First-principles data

Task: estimate the PBEsol result for Zn4MgS4Se (space group R3m).
Answer: volume per atom 20 Å^3/atom

Q: What does PBEsol give for W2TaHfSi2 (space group Fmm2)?
A: The volume per atom is 15 Å^3/atom.

Task: estimate the PET-OMat-S (machine-learned potential) result for Al4AsSb3 (space group P3m1) (uniaxial strain ∥ [0001]: +3%).
Answer: E(ε) − E(0) 8.158 meV/atom and uniaxial stress (+ tensile, − compressive) 2.952 GPa

Q: What does SCAN0 give for CdInSbTe (space group R3m)?
A: The calculated energy band gap is 1.6 eV.

Q: What does r²SCAN give for Ge2SnTe2S2 (space group Cm)?
A: The enthalpy of formation is -0.1 eV/atom.

Task: estimate the PBEsol result for SrSO4 (space group I4_1/amd) (lattice parameters set to CaSO4 values).
Answer: calculated minimum vertical band gap 6.474 eV

Q: What does MACE-MPA-0 (machine-learned potential) give for AlAgZr (space group I4mm)?
A: The volume per atom is 18 Å^3/atom.

Task: estimate the r²SCAN result for Nb6TiZr2 (space group Fmmm) (at a pressure of 3 GPa) (remark: without LO-TO splitting).
Answer: top zone-centre optical mode 192 cm⁻¹

Q: What does HSE06 give for Pd3Pt4Si (space group I4/mmm)?
A: The volume per atom is 15 Å^3/atom.

Q: What does r²SCAN give for Al3AsSb2 (space group P3m1) (biaxially strained by -2.4% in the (0001) plane)?
A: The strain perpendicular to the (0001) plane is 1.246 %.

Q: What does PBEsol give for ZnCdMgS3 (space group R3m) (remark: without LO-TO splitting)?
A: The top zone-centre optical mode is 359 cm⁻¹.

Q: What does r²SCAN give for Cd4ZnTe5 (space group R3m)?
A: The effective mass of electrons is 0.10 m0.

Task: estimate the HSE06 result for NiPtCoSi3 (space group R3m).
Answer: bulk modulus B 186 GPa

Task: estimate the TPSS result for AuMoZr2 (space group P4/mmm).
Answer: near-Fermi-level density of states (DOS, window half-width ≈ 0.2 eV) 0.797 states/eV per atom and average Fermi velocity 3.928 10⁵ m/s

Q: What does r²SCAN give for PbAg2O2 (space group C2/c) (biaxially strained by -1.2% in the (010) plane)?
A: The a-axis lattice constant is 8.564 angstrom, the lattice parameter b is 9.071 angstrom, the unit cell dimension c is 6.012 angstrom, the mass per unit volume is 8.600 g/cc, the mean nearest-neighbor separation is 2.116 angstrom and the d_min(Ag–first shell) is 2.084 angstrom.
Experimentally, PbAg2O2 (C2/c) has b = 8.704 Å (crystal structure refinement, on the paper's own axes).

Task: estimate the PBEsol result for ScSbO4 (space group Cmmm).
Answer: effective mass of electrons 0.33 m0

Task: estimate the LDA result for Zn4CdSe4Te (space group R3m) (at a pressure of 0.5 GPa).
Answer: volume per atom 24 Å^3/atom

Task: estimate the HSE06 result for V2SrO6 (space group C2/m).
Answer: calculated energy band gap 4.0 eV

Task: estimate the PBEsol result for Sn2AuInNi2 (space group P-4m2) (remark: without LO-TO splitting).
Answer: top zone-centre optical mode 213 cm⁻¹

Q: What does r²SCAN give for Pt4AgTiCu4 (space group Pmmm) (at 20 GPa)?
A: The calculated energy band gap is 0.0 eV.

Q: What does PET-OMat-S (machine-learned potential) give for PdNiCo4Y6 (space group I4/mmm) (+2.4% [100] uniaxial strain, lateral dimensions fixed)?
A: The E(ε) − E(0) is 4.347 meV/atom and the uniaxial stress (+ tensile, − compressive) is 2.920 GPa.

Task: estimate the PBEsol result for Na2TiF6 (space group P-31m).
Answer: mean electronic dielectric constant ε∞ 2.240, static refractive index n(0) averaged over directions 1.497 and double refraction (ne − no) 0.014
Measurements on Na2TiF6 (hexagonal, P321) find a refractive index of 1.412 (at 589 nm, along c).

Task: estimate the AM05 result for HfBaAs2O8 (space group C2/m).
Answer: calculated energy band gap 4.3 eV

Task: estimate the PET-OMat-S (machine-learned potential) result for FeRuSc2 (space group P4/mmm).
Answer: polycrystalline shear modulus in the Voigt-Reuss-Hill approximation 38.88 GPa, E_VRH 96.88 GPa, C11 124.3 GPa, C12 41.61 GPa, C13 32.64 GPa and C33 111.2 GPa